Computed values

crystal & space group & system & functional & remark & result & experiment \\
\hline
KLiCdO2 & C2/m & - & vdW-DF-C09 & doubtful & harmonic mean of the directional hole effective masses 2.387 m₀ & - \\
FrKBr2 & R-3m & - & revPBE0+SOC & - & theoretical band gap 5.8 eV & - \\
YRhTe & F-43m & - & HSEsol+SOC & - & theoretical minimum direct energy gap 0.726 eV & - \\
CaMnRhAsP & Imm2 & - & r²SCAN+rVV10 & - & theoretical band gap 0.0 eV & - \\
Pb2SiGe3 & Imm2 & - & hybrid DFT (HSE06) & - & average DOS within approximately ±0.2 eV of the Fermi level 0.163 states/eV per atom & - \\
Ti2MoNi & Cmmm & - & EAM (force field) & - & mean atomic volume 15 Å^3/atom & - \\
CdLaAg2 & R-3m & - & DFT (PBEsol) & - & softest optical mode frequency at q = 0 (negative if unstable) 49.87 cm^-1 & - \\
Ti2WAl3 & R-3m & - & SevenNet-l3i5 (machine-learned potential) & - & compression modulus 106 GPa & - \\
tetrafluoroethylene & P21/c & - & PBEsol+D3(BJ) & - & mean atomic volume 13 Å^3/atom & - \\
Cs4SiGeS6 & Cm & - & DFT (r2SCAN) & doubtful & electron band mass 2.00 m₀ & - \\
CaPdAu & Imma & - & PET-OMat-S (machine-learned potential) & - & compression modulus 89 GPa & - \\
alpha-oxygen & - & at 4.5 GPa & rev-vdW-DF2 & - & mean atomic volume 13 Å^3/atom & - \\
Mg2BeHg3Te6 & P3m1 & on the lattice of Mg2BeCd3Te6 & r²SCAN+SOC & doubtful: the gap is so narrow that the bands may be crossed or inverted & theoretical band gap 0.1 eV & - \\
Rb2Cs2HgP2 & R-3m & - & LDA (VWN) & - & theoretical minimum direct energy gap 0.802 eV & - \\
Cu2CdCl4 & P-42m & on the lattice of Cu2ZnCl4 & DFT (r2SCAN) & - & softest optical mode frequency at q = 0 (negative if unstable) 26.84 cm^-1 & - \\
SrMgCu2Hg2 & P-3m1 & - & DFT (LDA) & - & average DOS within approximately ±0.2 eV of the Fermi level 0.403 states/eV per atom; isotropic shear modulus μ (Hill approximation) 30.01 GPa; isotropic Young's modulus in the Voigt–Reuss–Hill (VRH) scheme 79.70 GPa; elastic stiffness constant C11 156.4 GPa; elastic stiffness constant C12 82.43 GPa; elastic stiffness constant C13 46.60 GPa & - \\
Ga2SeS & P3m1 & +0.5% uniaxial strain along [1-100] & HSE06+D3(BJ) & without LO-TO splitting & highest-frequency Γ mode without LO–TO splitting 352 cm^-1 & unstrained GaSe0.5S0.5 (alloy, layered hexagonal, P63/mmc): highest zone-centre phonon 340 cm⁻¹ (Raman spectroscopy) \\
Ag2LiRhH6 & P-3m1 & - & DFT (PBEsol) & - & mean atomic volume 12 Å^3/atom & - \\
chalcopyrite zinc silicon phosphide & I-42d & +0.8% uniaxial strain along [100] & PET-OMat-S (machine-learned potential) & - & E_strain 0.391 meV per atom; uniaxial stress σ (positive in tension) 0.816 GPa & - \\
AgTi2As3 & P-4m2 & - & hybrid DFT (HSE06) & - & average DOS within approximately ±0.2 eV of the Fermi level 0.331 states/eV per atom & - \\
HfPbGe2O8 & Cmmm & - & DFT (r2SCAN) & - & shear sound speed (polycrystalline) 3.537 km s⁻¹; Debye temperature from elastic constants 524.5 K & - \\
Ru2Cu & R32 & - & DFT (r2SCAN) & - & ρ(300 K) 96 μΩ-cm & - \\
CaPb2TeO6 & C2/m & - & DFT (r2SCAN) & - & theoretical band gap 3.0 eV & - \\
NaNCO & R3m & - & DFT (LDA) & - & mean atomic volume 13 Å^3/atom & volume 13.93 Å³/atom (diffraction) \\
lithium oxide & Pnma & -2.4% biaxial strain in the (001) plane & DFT (PBEsol) & - & softest optical mode frequency at q = 0 (negative if unstable) 155.7 cm^-1; ⟨ε_∞⟩ 3.087; static refractive index n(0) averaged over directions 1.757 & unstrained Li2O (Fm-3m): electronic permittivity 2.68 (infrared reflectivity), refractive index 1.64 (at 590 nm) \\
PdMg & R-3m & - & HSEsol & - & theoretical band gap 0.0 eV & - \\
CuAg3In2 & P2/m & - & SevenNet-l3i5 (machine-learned potential) & - & softest optical mode frequency at q = 0 (negative if unstable) 44.25 cm^-1 & - \\
Hf2ZrTiS4Se4 & C2/m & - & rVV10 & - & softest optical mode frequency at q = 0 (negative if unstable) -83.10 cm^-1 & - \\
Cs2ZrSe3 & Cmcm & - & DFT (r2SCAN) & - & softest optical mode frequency at q = 0 (negative if unstable) 30.48 cm^-1 & - \\
Ti3Ir & Fm-3m & - & HSE12s & - & theoretical band gap 0.0 eV & Ti3Ir (A15, Pm-3n): band gap 0 eV (a metal, no gap) \\
Mg2ZnCdTe4 & Pm & +1.2% biaxial strain in the (001) plane & DFT (r2SCAN) & - & mean atomic volume 33 Å^3/atom & - \\
Sr2Li2SiGe & P4mm & - & DFT (LDA) & - & average DOS within approximately ±0.2 eV of the Fermi level 0.596 states/eV per atom & - \\